formula, space group, system, theory, remark, result, experiment
SrHf2W2S6, P4/mmm, -, PBEsol, -, E_f -1.05 eV per atom, -
WTiO4, "Cmmm, No. 65", +2% uniaxial strain along [001], LAK, -, electronic DOS in a window of about ±0.2 eV centered on the Fermi energy 0.623 states/eV per atom, -
Ca2CrReO6, "Fm-3m, No. 225", on the lattice of Sr2CrReO6, revTPSS, doubtful, theoretical band gap Eg 0.00 eV, -
V2GeO, Cmmm, at 12 GPa, PBEsol, -, electronic DOS in a window of about ±0.2 eV centered on the Fermi energy 0.583 states/eV per atom, -
SiGe, "P3m1, No. 156", at 1 GPa, HSE06, -, theoretical band gap Eg 0.91 eV, "Si0.5Ge0.5 (alloy, amorphous): optical gap = 1.45 eV (film, hydrogenated a-Si,Ge:H, about 50 at.% Ge, glow discharge, Tauc plot)"
Zr2CN, "C2/m, No. 12", "+3.6% biaxial strain in the (001) plane, other dimensions held", PW91, -, electronic DOS in a window of about ±0.2 eV centered on the Fermi energy 0.283 states/eV per atom, -
LuNi5, "P6/mmm, No. 191", +2.4% biaxial strain in the (11-20) plane, PBEsol, -, volume 13.1 Å³/atom, unstrained LuNi5 (P6/mmm): volume = 13.39 Å³/atom (diffraction)
TlCrVO4, "Pmmn, No. 59", -, PBE+U, -, lattice parameter a 6.076 Å; lattice parameter b 13.34 Å; c 5.125 Å, -
Ba3Mn2O8, "R-3m, No. 166", -, r²SCAN+rVV10, -, total magnetic moment per atom 0.31 μB per atom, -
Ru2GeSi, "P2_1, No. 4", +0.8% uniaxial strain along [001], PBEsol, -, volume 13.5 Å³/atom, -
Cd2SeTe, "P3m1, No. 156", "+3% biaxial strain in the (0001) plane, other dimensions held", PBE, -, average nearest-neighbour interatomic distance 2.773 Å; shortest center-to-vertex distance in the Cd coordination polyhedron 2.713 Å; maximum distance from Cd to its first-shell neighbors 2.896 Å, -
Co6TaGeSi, "P-6, No. 174", spins alternating (0001) planes, revTPSS, -, total magnetic moment per atom 0.00 μB per atom, -
Ba2LaRuO6, "R-3, No. 148", at 5 GPa, PBE, -, volume 15.4 Å³/atom, Ba2LaRuO6 (P-1) at ambient pressure: volume = 15.59 Å³/atom (diffraction)
Ge9C, "R3m, No. 160", -, PBE, -, theoretical band gap Eg 0.00 eV, -
HfTaMo2, "P4/mmm, No. 123", -, r2SCAN, -, volume 17.4 Å³/atom, -
cubic SrTiO3, "Pm-3m, No. 221", +0.5% uniaxial strain along [111], rev-vdW-DF2, -, volume 12.1 Å³/atom, unstrained SrTiO3 (Pm-3m): volume = 11.85 Å³/atom (diffraction)
Hf3Cr2N5, "R-3m, No. 166", -, MACE-MPA-0 (machine-learned potential), -, E_f -1.25 eV per atom, -
In6P5As, "C222, No. 21", +3% biaxial strain in the (001) plane, PBEsol, -, maximum distance from In to its first-shell neighbors 2.635 Å; lattice strain perpendicular to the (001) planes -3.470 %, -
LaRhSi3, I4mm, -, PBEsol, -, E_f -0.90 eV per atom, -
SnPtS2Se2, "Imm2, No. 44", -, HSE06, -, theoretical band gap Eg 1.29 eV, -
WAl4, I4/m, -2.4% biaxial strain in the (100) plane, SevenNet-0 (machine-learned potential), -, strain energy Es 4.588 meV per atom; direction-averaged in-plane stress σip (positive for tension) -2.070 GPa, -
tetragonal PbTiO3, -, +2.4% uniaxial strain along [001], PBE, -, lattice parameter a 3.821 Å; c 4.880 Å; D_calc 7.063 g cm⁻³; average nearest-neighbour interatomic distance 1.989 Å; shortest center-to-vertex distance in the Ti coordination polyhedron 1.742 Å; maximum distance from Ti to its first-shell neighbors 1.742 Å, "unstrained PbTiO3 (P4mm): density = 7.9 g/cm³ (single crystal); unstrained PbTiO3 (tetragonal, P4mm): a = 3.897, c = 4.144 Å"
KLaSn2O6, "P4/mmm, No. 123", -, PBEsol, -, E_f -2.22 eV per atom, -
beta-Co, -, -, r2SCAN, -, total magnetic moment per atom 1.86 μB per atom, saturation moment per atom = 1.7 μB (close-packed cubic)